DFT results

MS0 gives cubic RhTi₃ [Fm-3m] (remark: not the ground state) a volume of 15.8 Å³/atom. HSEsol predicts that trigonal Ge₂NiH₆ [P-3m1] has a calculated band gap of 0.00 eV. SOGGA predicts that monoclinic ZrHf₂S₆ [Cm] (uniaxially strained by +1% along [100]) has an energy relative to the unstrained cell of 0.624 meV/atom and a uniaxial stress, positive in tension of 0.956 GPa. hybrid DFT (HSE06) gives β-Li₃Sb a calculated band gap of 1.20 eV. Experiment gives it a band gap of 1.25 eV (β). hybrid DFT (HSE06) gives RuB [P-6m2] (-2% biaxial strain in the (10-10) plane) (remark: without LO-TO splitting) a highest zone-center phonon frequency of 590 cm-1. rVV10 predicts that Zr2MoS6 [C2/m] has a net magnetic moment of 0.18 μB/atom. hybrid DFT (HSE06) predicts that monoclinic Fe₂PbI₆ [C2/m] (at the lattice parameters of PbMn₂I₆) has a calculated band gap of 2.89 eV. hybrid DFT (HSE06) predicts that monoclinic SiO₂ [C2] (uniaxially strained by +0.75% along [100]) has a calculated smallest direct gap of 7.517 eV. In the lab, unstrained SiO2 (P42/mnm) shows an optical gap of 8.75 eV (single crystal, 290 K, optical absorption threshold). DFT (LDA) gives Sr2Ca2Mg2AsP3 [Cm] a formation energy of -1.15 eV/atom. DFT (r2SCAN) gives monoclinic Bi₃Cs₄SbN₄ [Cm] a mean distance from Bi to its 3 nearest neighbours of 3.140 Å and a mean distance from Sb to its 3 nearest neighbours of 3.095 Å. DFT (PBEsol) predicts that orthorhombic TiAg₂Li₂S₄ [C222] has a lowest optical phonon at the zone centre (negative if imaginary) of -157.3 cm⁻¹, a mean electronic relative permittivity of 5.376 and a long-wavelength refractive index (mean over directions) of 2.319. revPBE0 predicts that ferroelectric LiNbO3 [R3c] has a calculated band gap of 5.89 eV. As measured, it has a band gap of 4.0 eV (approximate value).